Simulation summary

Calculations on trigonal RaPbTeO6 in No. 149 with DFT (PBEsol) yield a calculated VBM–CBM gap of 1.73 eV.
With DFT (PBEsol), we obtain for tetragonal Ga3Bi in No. 99 a N(E) within ~0.4 eV of E_F of 0.448 states/eV per atom.
With DFT (PBEsol), we obtain for the (001) surface of monoclinic BaWO4 (barium tungsten oxide) in No. 11 (7.3 Å film) an electron affinity χ of 4.05 eV.
Calculations on Bi_Sn (next to 1 Ge and 3 Sn) in monoclinic Sn5Ge4Si3 in No. 8 (1 in 15) with HSEsol yield a N(E) within ~0.4 eV of E_F of 0.177 states/eV per atom.
With HSE06 hybrid DFT, we obtain for Al_Cu in velikite (Cu2HgSnS4) (10% Al) a calculated largest energy gap near the Fermi level of 0.577 eV and a calculated E_gap (HOMO-LUMO) of 0.000 eV. Experiment gives undoped Cu2HgSnS4 (I-42m) a band gap of 0.83 eV (powder, UV/Vis/NIR diffuse reflectance).
Calculations on Ti2RuRhCo2Al2 in P-4m2 with DFT (PBEsol) yield a net magnetic moment μ of 0.00 Bohr magnetons per atom.
Calculations on a neutral Y-on-Ru antisite in YRu2Ga2C in P4/mmm (24-atom cell, from the pure elements) with HSE06 hybrid DFT (remark: doubtful: it includes the strain energy of another functional's geometry) yield an energy of formation of 2.45 eV.
Calculations on tetragonal ZrTaAg in No. 129 with PET-OMat-S (machine-learned potential) (remark: without LO-TO splitting) yield a maximum zone-center phonon frequency (no LO-TO splitting) of 183 cm-1.
With r2SCAN+SOC, we obtain for ThPtAl in P-62m (remark: doubtful: it includes the strain energy of another functional's geometry) an E_form of -1.17 eV per atom.
With r2SCAN-L, we obtain for a neutral Ir-on-Si antisite in Ir3NiSi2 in P-4m2 (24-atom cell, from the pure elements) (remark: doubtful: it includes the strain energy of another functional's geometry) an energy of formation of 3.50 eV.
Calculations on orthorhombic BaBF5 in No. 31 with r2SCAN+SOC yield an effective mass of electrons of 0.60 m₀.
Calculations on Au_Ag (13-fold site) in tetragonal Ag4CuIn in No. 123 (1 in 16) with HSE06 hybrid DFT yield a N(E) within ~0.4 eV of E_F of 0.256 states/eV per atom.
With PBEsol+SOC, we obtain for L12 TbTl3 (remark: not the ground state) a N(E) within ~0.4 eV of E_F of 1.772 states/eV per atom, a largest on-site spin moment of 5.591 μB and a magnitude of the largest atomic orbital magnetic moment of 1.795 μB.
With HSE06 hybrid DFT, we obtain for a neutral Pt-on-Ir antisite in YIrPtSi2 in P4/nmm (40-atom cell) a N(E) within ~0.4 eV of E_F of 0.260 states/eV per atom.
Calculations on the trigonal TiNb2Ru3(10-10) surface in No. 164 (7.6 Å film) with DFT (PBEsol) yield a N(E) within ~0.2 eV of E_F of 0.846 states/eV per atom.
With r2SCAN meta-GGA, we obtain for neutral Ag_Ni (next to 1 Ag, 7 Co, 3 Cu and 1 Ni) in monoclinic Co7Ni2AgCu2 in No. 8 (36-atom cell) a N(E) within ~0.4 eV of E_F of 0.779 states/eV per atom, a spin polarisation near the Fermi level of -64.81 %, a total magnetic moment per cell of 42.93 μB and a largest on-site spin moment of 2.015 μB.
Calculations on neutral Vac_Zn in hexagonal V4ZnC2S in No. 187 (32-atom cell) with HISS yield a N(E) within ~0.4 eV of E_F of 0.417 states/eV per atom.
With HSE06 hybrid DFT, we obtain for Cd_Ca in tetragonal Ca2MgPd4Sb3 in No. 115 (1 in 8) (remark: doubtful: it includes the strain energy of another functional's geometry) a substitution energy of 2.66 eV.
With r2SCAN meta-GGA, we obtain for the tetragonal ordered Cd0.25Hg0.5Zn0.25S(100) surface in No. 121 (14.3 Å film) a calculated min. direct gap of 1.012 eV.
With DFT (PBEsol), we obtain for tetragonal CoPt2Cu in No. 139 a bulk modulus B of 238 GPa.
Calculations on neutral V_In (site 1 of 2) in monoclinic InGaAlP3 in No. 6 (24-atom cell) with PBEsol+D3(BJ) yield a calculated largest energy gap near the Fermi level of 1.099 eV and a calculated E_gap (HOMO-LUMO) of 0.000 eV.
With r2SCAN meta-GGA, we obtain for neutral V_Ca (5-fold site) in tetragonal BaCa3Pd in No. 107 (25-atom cell) an average outward displacement of the defect's nearest neighbors of -0.207 angstrom and a maximum displacement of a host atom from its unrelaxed position of 0.567 angstrom.
With DFT-LDA, we obtain for tetragonal Sr2Pt4CuAl3 in No. 115 a N(E) within ~0.4 eV of E_F of 0.443 states/eV per atom.
Calculations on Sr_Ba in rhombohedral BaCaPtAl in No. 160 (1 in 7) with DFT (PBEsol) yield a N(E) within ~0.4 eV of E_F of 0.875 states/eV per atom.